Simulation summary

formula, space group, system, method, remark, volume per atom [Å3/atom], experimental value
ScAlO3, R3c, -, SevenNet-0 (machine-learned potential), -, 10.1, ScAlO3 (Pnma): volume = 9.30 Å³/atom (diffraction)
rhombohedral Zn2AsF, R3m, under an applied pressure of 2 GPa, PET-OMAD-S (machine-learned potential), -, 15.6, -
rock-salt lead monotelluride, Fm-3m, -, DFT (PBE), -, 35.4, volume = 33.60 Å³/atom (diffraction)
monoclinic NiCuAl, Cm, uniaxial strain ∥ [001]: +1.2%, DFT (PBE), -, 12.4, -
orthorhombic WHfO4, Cmmm, under an applied pressure of 8 GPa, MACE-MPA-0 (machine-learned potential), doubtful: it relaxed to a cell whose proportions differ from the given one's by over 8%, 12.2, -
InSbSeTe2, R3m, -0.75% uniaxial strain along [1-100], PBE+D3(BJ), -, 28.9, -
rhombohedral MgB2ZrO6, R-3, -, MACE-MPA-0 (machine-learned potential), -, 10.3, -
YZnIn, Imma, +1.5% uniaxial strain along [010], CHGNet 0.3.0 (machine-learned potential), -, 22.5, -
cubic tin(IV) oxide, Pa-3, under an applied pressure of 6 GPa, MACE-MPA-0 (machine-learned potential), -, 11.1, SnO2 (P42/mnm) at ambient pressure: volume = 11.92 Å³/atom (diffraction)
Ag2ClBr, Imma, -, PET-MAD-S 1.6 (machine-learned potential), -, 22.9, -
monoclinic Si3GeSn2, Cm, -, DFT-LDA, -, 23.8, -
trigonal InAlSb2, P3m1, -, r2SCAN+D3(BJ), -, 31.8, -
tetragonal LiScFe2O4, P4/mmm, -, DFT (PBE), -, 10.2, -
tetragonal SrAlS2F, P4/mmm, -, DFT (PBEsol), -, 17.5, -
W3CrB8, P3m1, -, SevenNet-l3i5 (machine-learned potential), -, 9.0, -
Al, I-43d, -, DFT (r2SCAN), -, 17.1, Al (Fm-3m): volume = 16.41 Å³/atom (diffraction)
KAgN2O4, Cm, -, DFT (PBE), -, 19.1, -
monoclinic Ge2SiN4, Cc, -, DFT (PBE), -, 11.1, -
trigonal In2AlAs3, P3m1, -, SevenNet-0 (machine-learned potential), -, 27.5, -
rhombohedral YInN2, R-3m, -, DFT-LDA, -, 13.0, -
orthorhombic MgCd3S4, Amm2, -, DFT-LDA, -, 23.3, -
orthorhombic GeSi2O6, C222, (001) plane strained biaxially by +0.8%, rigid-ion Morse (force field), -, 15.0, -
trigonal W2Mo2Se7Te, P3m1, -, PBE+D3(BJ), -, 20.2, -
trigonal CdPbSTe, P3m1, -, DFT (PBEsol), -, 32.7, -